Computed values

| compound | symmetry | case | method | result | measured |
|---|---|---|---|---|---|
| BeMnO₂ | No. 122 | - | a study of an altermagnet's splitting in HSE06 (with PBE+U's k-mesh correction) | HSE06-calculated average altermagnetic (AM) splitting of opposite-spin bands 0.013 eV | - |
| Gd6S11 | Pm | - | PBE | theoretical density 5.91 g/cm3; cohesive energy Ec 5.11 eV per atom | - |
| B₃BeO₆Rb | No. 174 | - | r²SCAN+rVV10 | E_f -2.6 eV per atom | - |
| Al₆Ti₃Zn | No. 65 | - | r²SCAN | theoretical density 3.99 g/cm3; energy above the convex hull of competing phases 6 meV per atom; cohesive energy Ec 4.15 eV per atom; total density of states (TDOS) at EF 0.41 per eV per atom | - |
| Ba₅Mn₂O₉ | No. 44 | - | PBE+U | maximum local moment m_max 2.70 μ_B; magnetic polarization J 0.00 T; magnetic energy difference ΔE = E_other − EFM (lowest-energy other order) -1 meV per magnetic atom | - |
| EuO₄Ta | No. 88 | - | r²SCAN | E_f -3.2 eV per atom | - |
| AsMn | No. 191 | - | r²SCAN | cell volume per atom 17 A^3/atom | AsMn (Pnma): volume = 16.73 Å³/atom (diffraction) |
| antiperovskite AlCGd₃ | - | - | r²SCAN | maximum local moment m_max 7.00 μ_B; magnetic polarization J 0.00 T; magnitude of the spin polarization at the Fermi level 0.0 %; magnetic energy difference ΔE = E_other − EFM (lowest-energy other order) -14 meV per magnetic atom | - |
| Fe₉Li₁₀O₁₉ | No. 2 | - | r²SCAN+U | cell volume per atom 9 A^3/atom | - |
| CaHfN2 | P63/mmc | - | DD-r²SCANH with spin-orbit coupling | smallest vertical gap relative to the band gap Eg, both from DD-r2SCANH 0.53 eV | - |
| Hf₃Mo₂N₃ | No. 139 | spin polarization neglected | r²SCAN | cell volume per atom 13 A^3/atom | - |
| ReO3 | Cmcm | - | PBE | net magnetization 0.0 μB/atom | - |